Calculated properties

Task: estimate the DFT-PBEsol result for K2NiF4-type La2NiO4 (uniaxially strained by +4.5% along [001], zero transverse strain) (remark: not the ground state).
Answer: magnetization M 0.05 μ_B/atom

Q: What does EAM (force field) give for tetragonal Ta4Co5 in I4/mmm?
A: The average volume per atom is 13.4 Å³/atom.

Task: estimate the DFT (LDA) result for Hg2Cd4S3Se3 in P3m1 (at 3 GPa).
Answer: calculated VBM–CBM gap 0.00 eV

Task: estimate the DFT-PBEsol result for tetragonal Pb2ZrSnO6 in P4mm (lattice fixed to that of Pb2ZrTiO6).
Answer: lowest zone-center optical phonon frequency (negative if imaginary) -50.39 cm⁻¹, orientationally averaged electronic relative permittivity ε_r,∞ 6.128, isotropically averaged refractive index n(λ → ∞) 2.475 and birefringence (n_e − n_o) -0.089

Q: What does revTPSS give for cubic double perovskite Ba2BiTaO6 (external pressure of 10 GPa)?
A: The average volume per atom is 15.0 Å³/atom.

Q: What does GW (G₀W₀@HSE06) give for monoclinic NaLiMnS2 in Cm?
A: The calculated VBM–CBM gap is 4.33 eV.

Q: What does DFT (LDA) give for MnTe in F-43m (-0.75% biaxial strain in the (111) plane)?
A: The magnetization M is 2.24 μ_B/atom.

Task: estimate the DFT-PBEsol result for orthorhombic Sn2MgO3 in Pmn21 (biaxial ε_∥ = +1%, (001) plane).
Answer: hole effective mass (harmonic mean over directions) 0.502 m₀, median optical transition energy E_med 3.494 eV, ΔE vs. the undeformed cell 0.520 meV per atom and average in-plane stress (tensile positive) 0.555 GPa

Task: estimate the MACE-MPA-0 (machine-learned potential) result for monoclinic Hg2Cd3Se3Te2 in Cm.
Answer: bulk modulus B_0 36 GPa

Task: estimate the DFT-PBEsol result for cubic FeCr2S4 in Fd-3m (remark: not the ground state).
Answer: formation energy from the elements -0.55 eV/atom
As measured, it has a formation enthalpy of -488 kJ/mol (at 298 K, by galvanic cell measurements).

Q: What does HISS give for hexagonal Mn3Si in P63/mmc (lattice fixed to that of Mn3Ge)?
A: The magnetization M is 2.61 μ_B/atom.

Q: What does GW (G₀W₀@r²SCAN) give for monoclinic SnIBr2 in C2/m (biaxial ε_∥ = -2%, (001) plane)?
A: The calculated direct band gap is 4.284 eV.

Q: What does hybrid DFT (HSE06) give for monoclinic NiPtBi3 in P21/m (-1.5% [001] uniaxial strain)?
A: The electronic density of states near the Fermi level (within about 0.2 eV) is 0.428 states/eV per atom, the ΔE vs. the undeformed cell is 0.104 meV per atom and the axial stress under uniaxial loading (tensile positive) is -0.402 GPa.

Q: What does DFT-PBEsol give for ReGe in P213 (on the lattice of MnGe)?
A: The mean nearest-neighbour (NN) spacing is 2.389 angstrom and the average distance from the Re site to its 13 nearest neighbors is 2.679 angstrom.

Task: estimate the MACE-MPA-0 (machine-learned potential) result for orthorhombic Sr4TiGeO8 in Cmmm.
Answer: lowest zone-center optical phonon frequency (negative if imaginary) 104.0 cm⁻¹

Q: What does DFT (r2SCAN) give for orthorhombic MoFeIr2 in Pmmm (lattice fixed to that of CrFeIr2)?
A: The electronic density of states near the Fermi level (within about 0.2 eV) is 0.613 states/eV per atom, the mean magnitude of the group velocity on the Fermi surface is 4.812 10⁵ m/s, the spin polarisation in the vicinity of the Fermi level is -31.52 %, the arithmetic mean of the Voigt and Reuss shear moduli is 172.9 GPa, the polycrystalline Young's modulus (Hill) is 445.5 GPa and the maximum atom-resolved spin moment is 2.966 μ_B.